Computed values

Crystal & Space group & System & experiment & Theory & Remark & net magnetic moment μ [μB per atom] \\
\hline
Co$_{2}$SiGe & #123 & +1% uniaxial strain along [110] & - & r²SCAN & - & 0.47 \\
AlCo intermetallic & #12 & - & - & r²SCAN & - & 0.48 \\
zinc iron selenide ZnFe$_{2}$Se$_{4}$ & #227 & - & - & GGA-PBE & not the ground state & 0.29 \\
FeCo2Pd & C2/m & - & - & r²SCAN & - & 1.82 \\
lithium iron(II) phosphate (LiFePO$_{4}$) & #82 & spins alternating (101) planes & LiFePO4 (orthorhombic olivine, Pnma): saturation moment per atom 0.6286 μB (single crystal, in a saturating field, 5 K, pulsed-field magnetization) & GGA-PBEsol & - & 0.00 \\
Ba$_{3}$Cr$_{2}$Si$_{4}$O$_{14}$ & #5 & - & - & r²SCAN & - & 0.26 \\
NiFe intermetallic & #166 & - & NiFe (alloy, Fm-3m): saturation moment per atom 1.64 μB (magnetic induction) & vdW-DF-C09 & - & 1.61 \\
MoCrGe$_{2}$S$_{2}$ & #10 & +3% biaxial strain in the (001) plane & - & GGA-PBE & - & 0.00 \\
MnBiSbTe$_{4}$ & - & sheet & - & HSEsol & - & 0.71 \\
tantalum vanadium selenide Ta$_{3}$VSe$_{8}$ & #156 & - & - & PBE+D3(BJ) & - & 0.08 \\
copper manganese phosphide CuMnP & #129 & -1.2% uniaxial strain along [100] & - & WC & - & 0.00 \\
Fe$_{2}$PtPd intermetallic & #123 & spins ferromagnetic & - & r²SCAN & - & 1.78 \\